Calculated properties

WC predicts that the (010) face of yttrium manganese aluminum antimonide (Y2Mn2AlSb) (space group Amm2, #38) (7.9-Å-thick slab) has a calculated band gap of 0.00 eV.

HSE06@PBE gives a 2D sheet of γ-gallium selenide (1 layer thick) an ionisation energy of 6.33 eV. When GaSe (phase not stated) is measured, the ionisation energy is 5.4 eV.

PBE+D3(BJ) predicts that BiSbSTe2 (space group R3m, #160) has a mean atomic volume of 29.3 Å3/atom.

LAK predicts that alpha-lead fluoride(010) surface (7.7-Å-thick slab) has an ionisation energy of 6.86 eV.

PBE predicts that ordered WGe0.5Si1.5(010) surface (space group Amm2, #38) (9.2-Å-thick slab) has an electron work function of 4.39 eV.

PBEsol gives a neutral S monovacancy (next to 4 Cd and 2 Pb) in lead cadmium sulfide (PbCd4S5) (space group C2/m, #12) (30-atom cell, chemical potentials of the pure elements) a ΔE_f of 2.44 eV.

r2SCAN predicts that rocksalt indium nitride (space group Fm-3m, #225) has a mean atomic volume of 12.6 Å3/atom. When InN (P63mc) is measured, the volume is 15.39 Å³/atom (diffraction).

SevenNet-l3i5 (machine-learned potential) gives a neutral Si monovacancy (site 2 of 2) in ordered Ge0.25Si0.75O2 (space group C2, #5) (24-atom cell, chemical potentials of the pure elements) a ΔE_f of 15.23 eV.